Calculations on IrRhPt10 [I4/mmm] with DFT-HSE06 yield a volume of 15 A^3/atom.
With optB88-vdW, we obtain for ScTiFe₄ [F4̄3m, cubic] (remark: doubtful) a volume of 13 A^3/atom.
Calculations on Zr₃IrNi₂Zn₃ [P6̄2m, hexagonal] with DFT-PBEsol yield a volume of 16 A^3/atom.
Measurements on Ti3Cu (P4/mmm) find a volume of 15.53 Å³/atom (diffraction). Calculations on Ti₃Cu [Immm, orthorhombic] with EAM (force field) yield a volume of 16 A^3/atom.
With DFT-HSE06, we obtain for Cs2InBr5 [P4/mmm] a volume of 43 A^3/atom.
Calculations on Ag₂CoSnS₄ [I4̄2m, tetragonal] ((100)-plane biaxial strain: +0.8%) with DFT-HSE06 yield a volume of 23 A^3/atom.
Calculations on MoSi2-type Au2Al [I4/mmm] with SevenNet-0 (machine-learned potential) yield a volume of 17 A^3/atom.
With PET-MAD-S 1.6 (machine-learned potential), we obtain for RbMgH₂Cl [P4/mmm, tetragonal] a volume of 19 A^3/atom.